Calculated properties

pyrite-type GeN$_2$ (#205)
functional: evGW@r2SCAN
computed minimum direct band gap: 4.955 eV
median of the optical transition energies: 10.52 eV

InGeTe$_3$ (#162)
functional: HSE06 hybrid DFT
computed minimum direct band gap: 1.312 eV

Mg$_2$AgAlTe$_4$ (#121), (100)-plane biaxial strain: -1.5%, cell clamped out of plane
functional: DSH
computed minimum direct band gap: 3.065 eV

ZrTiPd2Si2 (R3m), +2.4% biaxial strain in the (11-20) plane, other dimensions held
functional: AM05
computed minimum direct band gap: 1.119 eV

Cd$_4$Zn$_4$Se$_7$Te (#156)
functional: r2SCAN0
computed minimum direct band gap: 1.708 eV

Cd$_4$GeSiO$_8$ (#10), with the lattice vectors of Cd$_4$SnSiO$_8$
functional: DD-RSH-CAM
computed minimum direct band gap: 2.707 eV

K$_3$Rb$_2$AuO$_2$Te (#115)
functional: r2SCAN meta-GGA
computed minimum direct band gap: 1.597 eV

SrCdGe2As4 (P1)
functional: r2SCAN meta-GGA
computed minimum direct band gap: 0.488 eV

Tl$_3$AsS$_3$ (#160), (0001) in-plane biaxial strain of +1.6%
functional: DFT-LDA
computed minimum direct band gap: 0.439 eV

C2H6Se6 (P21/c), -1% uniaxial strain along [010]
functional: rev-vdW-DF2
computed minimum direct band gap: 0.719 eV

La2YIn3S6 (C2/m), +0.75% biaxial strain in the (010) plane
functional: r2SCAN meta-GGA
computed minimum direct band gap: 1.874 eV

AgAsF$_4$ (#31)
functional: DFT (PBEsol)
computed minimum direct band gap: 2.251 eV

CS$_2$ (#166)
functional: rVV10
computed minimum direct band gap: 2.800 eV

Pb$_5$SnS$_5$Te (#156)
functional: rev-vdW-DF2
remark: doubtful: the gap is so narrow that the bands may be crossed or inverted
computed minimum direct band gap: 0.472 eV

Kr (P63/mmc), at 1.5 GPa
functional: DD-RSH-CAM
computed minimum direct band gap: 11.95 eV
lab value: Kr (Fm-3m) at ambient pressure: band gap 11.6 eV (exciton series limit in absorption and reflection)

Pb$_3$Cd$_2$Se$_5$ (#166), uniaxial [11$\bar{2}$0] strain of +2%
functional: r2SCAN meta-GGA
computed minimum direct band gap: 0.821 eV

HgCd$_3$Se$_2$Te$_2$ (#160)
functional: HSE06 hybrid DFT
computed minimum direct band gap: 0.610 eV

Sr$_3$Sb$_2$O$_8$ (#166), (0001) in-plane biaxial strain of +1%
functional: evGW@r2SCAN
computed minimum direct band gap: 5.733 eV

ordered Zr$_{0.75}$Ti$_{0.25}$O$_2$ (#215)
functional: evGW@r2SCAN
computed minimum direct band gap: 6.168 eV

Cs₃RbK₂BiAs (P3m1, #156)
functional: r2SCAN meta-GGA
computed minimum direct band gap: 0.440 eV

Rb$_2$TlPO$_4$ (#44)
functional: DFT (PBEsol)
computed minimum direct band gap: 3.823 eV

Bi$_2$OS$_2$ (#14)
functional: HSE06 hybrid DFT
computed minimum direct band gap: 2.298 eV
lab value: Bi2OS2 (tetragonal layered, CeOBiS2 type, P4/nmm): band gap 0.99 eV (powder, diffuse reflectance)

YScTaNbO8 (P2), +3% uniaxial strain along [100]
functional: HSE06 hybrid DFT
computed minimum direct band gap: 5.365 eV

fcc Ar (Fm-3m)
functional: DFT-LDA
computed minimum direct band gap: 8.394 eV
lab value: optical gap 12.06 eV (n=1 exciton in vacuum-ultraviolet absorption)

NaAgTlPO$_4$ (#82)
functional: DSH
computed minimum direct band gap: 5.530 eV

ordered CdSe$_{0.2}$Te$_{0.8}$ (#119)
functional: CAM-B3LYP
computed minimum direct band gap: 3.694 eV
isotropic shear modulus μ (Hill approximation): 17.55 GPa
VRH-averaged elastic modulus E: 46.44 GPa
elastic modulus C$_{11}$: 71.73 GPa
elastic modulus C$_{12}$: 23.18 GPa
elastic modulus C$_{13}$: 36.42 GPa
lab value: CdSe0.2Te0.8 (alloy, F-43m): band gap 1.43 eV (photoluminescence)

Zn2MoO5 (C2)
functional: DFT (PBEsol)
computed minimum direct band gap: 1.949 eV

CsAgAu$_2$Se$_2$ (#12), (001) in-plane biaxial strain of -1.6%
functional: HSE06 hybrid DFT
computed minimum direct band gap: 2.865 eV
hole conductivity effective mass (directional harmonic mean): 0.532 mₑ
E$_{strained}$ − E$_{unstrained}$: 0.807 meV/atom
⟨σ$_∥$⟩ (tension positive): -0.264 GPa

Mg$_2$HgS$_2$Te (#8)
functional: HSE06 hybrid DFT
computed minimum direct band gap: 1.961 eV

KOH (#160)
functional: GW (G0W0 from PBE)
computed minimum direct band gap: 6.349 eV

ZnSiO$_3$ (#72)
functional: HSE06 hybrid DFT
remark: doubtful: a label or description may not fit the structure that was computed
computed minimum direct band gap: 5.577 eV

SrTiV$_2$O$_8$ (#12)
functional: DFT (PBEsol)
computed minimum direct band gap: 2.394 eV